Calculated properties

| compound | symmetry | system | theory | remark | ρ(300 K) [uOhm cm] | measured |
|---|---|---|---|---|---|---|
| fcc platinum | - | +0.5% biaxial strain in the (110) plane | PBEsol | - | 7.9 | unstrained Pt (Fm-3m): resistivity = 10.6 μΩ cm (wire) |
| rhombohedral Ta₂Mo₃Ni intermetallic | No. 166 | - | r²SCAN | doubtful | 78.8 | - |
| Ta2HfMoP4 | P3m1 | on the lattice of Ta2NbMoP4 | r²SCAN | - | 44.3 | - |
| tetragonal nickel monoboride | No. 141 | - | r²SCAN | - | 32.5 | NiB (Cmcm): resistivity = 50 μΩ cm (295 K) |